Sr2Ca2AsBiO [I4mm], +3% biaxial strain in the (110) plane
functional: DFT (PBEsol)
me*: 0.20 m_0

C8H7NTe2 [P21]
functional: rVV10
ΔEf: 0.09 eV/atom

copper lead magnesium oxide CuPbMg2O4 [Pmm2], on the lattice of CdPbMg2O4
functional: r2SCAN+rVV10
net magnetization: 0.12 μB per atom

intermetallic MnFe8Ru3Pd4 [P4mm]
functional: PBEsol+SOC
remark: doubtful
DOS near EF (about ±0.4 eV): 1.091 states/eV per atom
max. atomic spin moment ms: 2.811 μB
maximum absolute m_orb over all atomic sites: 0.069 μB

intermetallic La2Pd2Tl [P4/mbm]
functional: MACE-MPA-0 (machine-learned potential)
isotropic shear modulus μ (Hill approximation): 26.20 GPa
isotropic Young's modulus in the Voigt–Reuss–Hill (VRH) scheme: 68.93 GPa
C11: 88.90 GPa
C12: 54.02 GPa
C13: 45.48 GPa
C33: 92.94 GPa

intermetallic Cu2PtNiAl4 [Fmm2]
functional: MACE-MPA-0 (machine-learned potential)
isotropic shear modulus μ (Hill approximation): 37.67 GPa
isotropic Young's modulus in the Voigt–Reuss–Hill (VRH) scheme: 104.3 GPa
ω_max(Γ) of the simulation cell: 337.9 cm-1
energy per atom referenced to the P4/mmm atomic arrangement: -7.177 meV atom⁻¹
Poisson's ratio νH in the Hill approximation: 0.385
longitudinal sound speed in the polycrystalline material: 5.109 km s⁻¹

intermetallic HfMo7 [P4/mmm]
functional: MACE-MPA-0 (machine-learned potential)
ΔEf: -0.05 eV/atom

rocksalt GaSb
functional: PET-MAD-S 1.6 (machine-learned potential)
bulk elastic modulus: 55 GPa
observed: GaSb (F-43m): bulk modulus 57 GPa

PbBiAsO5 [P-1]
functional: HSE06 hybrid DFT
a-axis lattice constant: 6.131 angstrom
length of lattice vector b: 7.176 angstrom
unit-cell edge length c: 7.155 angstrom
calculated density: 7.046 g/cm³
average nearest-neighbor distance ⟨dNN⟩: 1.873 angstrom

scandium hafnium iron germanide ScHfFeGe2 [C2/m]
functional: HSE06 hybrid DFT
ΔEf: -0.42 eV/atom

potassium zirconium chloride KZrCl3 [P63/mmc]
functional: TM
ΔEf: -1.75 eV/atom

intermetallic Hf5ZrMnMg5 [Imm2], on the lattice of Hf5ZrMnZn5
functional: HSE06 hybrid DFT
DOS near EF (about ±0.4 eV): 0.396 states/eV per atom

intermetallic Y2Rh2Co [Immm], at 15 GPa
functional: MS1
net magnetization: 0.36 μB per atom

Pd3Ni3Ag2AuIn6 [R3]
functional: DFT-LDA
remark: doubtful: it includes the strain energy of another functional's geometry
ΔEf: -0.25 eV/atom

Sr3Zn3SeTeS4 [C2]
functional: PET-MAD-S 1.6 (machine-learned potential)
remark: without LO-TO splitting
ω_max(Γ): 309 cm-1

zinc cobalt selenide ZnCoSe2 [P-4m2]
functional: HSE06 hybrid DFT
calculated Eg: 2.49 eV

magnesium lead zinc telluride MgPb2ZnTe4 [Pmm2]
functional: vdW-DF3-opt2
ΔEf: -0.32 eV/atom

strontium magnesium niobium oxide Sr2MgNbO6 [C2/m], +1.5% biaxial strain in the (001) plane
functional: DFT (PBEsol)
average volume per atom: 12.9 A^3/atom

CsCl-type PbS, at 3 GPa
functional: DFT (PBEsol)
average volume per atom: 22.0 A^3/atom
observed: PbS (Fm-3m) at ambient pressure: volume 26.15 Å³/atom (diffraction)

molybdenum vanadium sulfide Mo3VS8 [P-6m2]
functional: r2SCAN+rVV10
DOS near EF (about ±0.4 eV): 0.100 states/eV per atom
spin polarisation of the electronic states near the Fermi level: -48.91 %
max. atomic spin moment ms: 0.993 μB

lanthanum molybdenum carbide La2Mo2C3 [C2/m], +3% biaxial strain in the (100) plane
functional: optB88-vdW
average volume per atom: 17.2 A^3/atom

intermetallic HoFe3Cu2 [P6/mmm]
functional: MVS
net magnetization: 1.88 μB per atom

C20H16Br4FeS8Se8 [P-1], +1% uniaxial strain along [010], other dimensions held
functional: rVV10
net magnetization: 0.08 μB per atom

intermetallic V2WFe [Fm-3m]
functional: BLYP
min. optical phonon freq. at Γ (imag. as negative): 187.5 cm-1